Calculated properties

| compound | space group | system | theory | remark | result | measured |
|---|---|---|---|---|---|---|
| La2Pd12Si7(0001) surface | P-3, trigonal | - | r2SCAN | - | work function φ 4.00 eV | - |
| C6ON4Se4 | Cm, monoclinic | - | HSE06+D3 | - | calculated electronic band gap 1.31 eV | - |
| Be3Zn3P4(321) surface | P-43m, cubic | - | r2SCAN | - | specific surface energy 0.07 J m-2 | - |
| Ti4Cr2AlC5 | P63/mmc | - | r2SCAN | the magnetic order is undecided | maximum local magnetic moment 1.85 μ_B; volume magnetization μ0M 0.37 T; magnitude of the spin polarization at the Fermi level 28 %; energy by which FM order is favored over the best competing order 9 meV per magnetic atom | - |
| MnAl3N4(100) surface | P-4m2, tetragonal | - | r2SCAN | - | specific surface energy 2.14 J m-2 | - |
| YIn2N3 | P3m1, trigonal | - | r2SCAN | - | crystal density 6.52 g/cm³; energy relative to competing phases 28 meV per atom; cohesive energy (E_coh) 4.57 eV atom⁻¹; density of states at the Fermi level 0.10 per eV per atom | - |
| Cu2CoSbO5 | Cm, monoclinic | - | r2SCAN+U+rVV10 | the magnetic order is undecided | maximum local magnetic moment 2.65 μ_B; volume magnetization μ0M 0.08 T; magnitude of the spin polarization at the Fermi level 70 %; energy by which FM order is favored over the best competing order 1 meV per magnetic atom | - |
| BaLaMnF7 | P-1, triclinic | - | r2SCAN+U | - | calculated minimum direct band gap 4.40 eV | - |
| Sc3O5 | P-1, triclinic | - | r2SCAN | - | formation enthalpy -3.51 eV atom⁻¹ | - |
| FeThN2 | P4/mmm, tetragonal | - | r2SCAN | - | incompressibility 193 GPa | - |
| Cu2As | P4/nmm, tetragonal | spin polarization neglected | r2SCAN+rVV10 | - | crystal density 8.10 g/cm³; cohesive energy (E_coh) 3.77 eV atom⁻¹; density of states at the Fermi level 0.313 per eV per atom | - |
| Ag2OF | P21/c, monoclinic | - | r2SCAN | - | crystal density 7.42 g/cm³; energy relative to competing phases 16 meV per atom; cohesive energy (E_coh) 3.01 eV atom⁻¹ | - |
| NiPd2Cu | Fm-3m, cubic | double counting: fixed, bands: r2scan, kelvin: 600 | r2SCAN+DMFT at 600 K with a fixed double counting | - | minimum of the magnetic-ion character at the VBM and at the CBM (DMFT, 0 if gapless or if the gap is set by a wide band) 0.00 % | - |
| Tm2FeC4 | Ibam | - | r2SCAN | - | V/N 12.3 Å³ per atom | - |
| CaFeSn(PO4)3 | R3c, rhombohedral | - | r2SCAN+U | - | V/N 13.2 Å³ per atom | - |
| LiFe4GaO8 | F-43m, cubic | - | r2SCAN+U | - | modulus of rigidity (G) 77 GPa; E-modulus 200 GPa | - |
| Sr3As4O12Br2 | R-3 | - | r2SCAN+rVV10 | - | crystal density 4.70 g/cm³; cohesive energy (E_coh) 4.67 eV atom⁻¹ | - |
| NiTe2 (nickel ditelluride) | Pnnm, orthorhombic | (010) facet, spin polarization neglected | r2SCAN+rVV10 | - | specific surface energy 0.35 J m-2 | - |
| Sn5Ge4 | P3, trigonal | - | r2SCAN | - | V/N 29.7 Å³ per atom | - |
| tetragonal Cr5Si3 | - | - | r2SCAN | - | formation enthalpy -0.19 eV atom⁻¹ | formation enthalpy -279.6 kJ/mol, or -0.36223 eV/atom (298.15 K) |
| 2H alpha-indium sesquiselenide | - | - | r2SCANh | - | V/N 28.2 Å³ per atom | In2Se3 (R-3m): volume 27.85 Å³/atom (diffraction) |
| Co3C2 | P-3m1 | - | r2SCAN | - | maximum local magnetic moment 1.98 μ_B; magnitude of the spin polarization at the Fermi level 59 % | - |
| Ba2Ge2Bi | P21/m | - | r2SCAN | - | crystal density 5.61 g/cm³; energy relative to competing phases 95 meV per atom; cohesive energy (E_coh) 3.54 eV atom⁻¹ | - |
| Ta4As3 | I-43d, cubic | - | r2SCAN | - | V/N 17.1 Å³ per atom | - |